* NbZrTa2Ge2 (I4mm, no. 107): DFT-PBEsol (remark: without LO-TO splitting) highest-frequency Γ mode without LO–TO splitting 259 cm⁻¹
* ordered Ta0.5Nb0.5Mo3 (P4/mmm, no. 123): PET-MAD-S 1.6 (machine-learned potential) (remark: without LO-TO splitting) highest-frequency Γ mode without LO–TO splitting 231 cm⁻¹
* MgAg2GeSe4 (I-4, no. 82): PET-MAD-S 1.6 (machine-learned potential) (remark: without LO-TO splitting) highest-frequency Γ mode without LO–TO splitting 283 cm⁻¹
* CaMgTe2 (R-3m, no. 166): MACE-MPA-0 (machine-learned potential) (remark: without LO-TO splitting) highest-frequency Γ mode without LO–TO splitting 238 cm⁻¹
* Sc2CH2 (P-3m1, no. 164), +0.5% (0001) biaxial strain: PET-OMat-S (machine-learned potential) (remark: without LO-TO splitting) highest-frequency Γ mode without LO–TO splitting 1128 cm⁻¹
* InSe (C2/m, no. 12), (100)-plane biaxial strain: +1.5%, cell clamped out of plane: r²SCAN+D3(BJ) (remark: doubtful: it relaxed to a cell whose proportions differ from the given one's by over 8%; without LO-TO splitting) highest-frequency Γ mode without LO–TO splitting 218 cm⁻¹; vs observed: unstrained InSe (γ (3R), R3m): highest zone-centre phonon = 225 cm⁻¹ (single crystal, A1 nonpolar mode, Raman scattering)
* Cd5Se3Te2 (R3m), -0.75% uniaxial strain along [0001]: MACE-MPA-0 (machine-learned potential) (remark: without LO-TO splitting) highest-frequency Γ mode without LO–TO splitting 180 cm⁻¹
* In2GaAlSb4 (Amm2): DFT-PBEsol (remark: without LO-TO splitting) highest-frequency Γ mode without LO–TO splitting 298 cm⁻¹
* Sc3InN4 (Pmmm), +1.2% biaxial strain in the (010) plane: PET-OMat-S+D3(BJ) (machine-learned potential) (remark: without LO-TO splitting) highest-frequency Γ mode without LO–TO splitting 569 cm⁻¹
* Zn2HgSTe2 (Imm2), on the lattice of Cd2HgSTe2: DFT-PBEsol (remark: without LO-TO splitting) highest-frequency Γ mode without LO–TO splitting 202 cm⁻¹
* Hf2Zr2As (P-3m1, no. 164): SevenNet-l3i5 (machine-learned potential) (remark: without LO-TO splitting) highest-frequency Γ mode without LO–TO splitting 227 cm⁻¹
* BePbSb2 (I-42d, no. 122), (100)-plane biaxial strain: +2%, cell clamped out of plane: PET-OMAD-S (machine-learned potential) (remark: without LO-TO splitting) highest-frequency Γ mode without LO–TO splitting 459 cm⁻¹
* PbSiTeO6 (P312): DFT (r2SCAN) (remark: without LO-TO splitting) highest-frequency Γ mode without LO–TO splitting 744 cm⁻¹
* A-type Y2O3 (P-3m1, no. 164), [0001]–[11-20] shear strain: +5.4%: r²SCAN+D3(BJ) (remark: without LO-TO splitting) highest-frequency Γ mode without LO–TO splitting 524 cm⁻¹; vs observed: unstrained Y2O3 (Ia-3): highest zone-centre phonon = 592 cm⁻¹ (powder, Raman)
* YPtAuAg (I-4m2, no. 119): DFT (r2SCAN) (remark: without LO-TO splitting) highest-frequency Γ mode without LO–TO splitting 185 cm⁻¹
* ordered PbS0.25Se0.5Te0.25 (R3m, no. 160), P = 6 GPa: hybrid DFT (HSE06) (remark: without LO-TO splitting) highest-frequency Γ mode without LO–TO splitting 224 cm⁻¹
* VRh3Ga2 (P4/mmm, no. 123): hybrid DFT (HSE06) (remark: without LO-TO splitting) highest-frequency Γ mode without LO–TO splitting 307 cm⁻¹
* ordered CdS0.2Se0.6Te0.2 (Imm2, no. 44): PET-OMat-S (machine-learned potential) (remark: without LO-TO splitting) highest-frequency Γ mode without LO–TO splitting 240 cm⁻¹
* Fe3N (P6322, no. 182): hybrid DFT (HSE06) (remark: doubtful; without LO-TO splitting) highest-frequency Γ mode without LO–TO splitting 553 cm⁻¹
* MgY3C (Pm-3m, no. 221), +1% [110] uniaxial strain: DFT-PBEsol (remark: without LO-TO splitting) highest-frequency Γ mode without LO–TO splitting 270 cm⁻¹
* Cu2ZnGeTe4 (I-42m, no. 121), -1.5% [110] uniaxial strain: DFT (r2SCAN) (remark: without LO-TO splitting) highest-frequency Γ mode without LO–TO splitting 225 cm⁻¹
* BeMg3Se4 (I-42m): DFT-PBEsol (remark: without LO-TO splitting) highest-frequency Γ mode without LO–TO splitting 464 cm⁻¹
* SnPtSSe3 (P3m1, no. 156): rVV10 (remark: without LO-TO splitting) highest-frequency Γ mode without LO–TO splitting 283 cm⁻¹
* ScNiMg (P-62m): PET-OMat-S (machine-learned potential) (remark: without LO-TO splitting) highest-frequency Γ mode without LO–TO splitting 318 cm⁻¹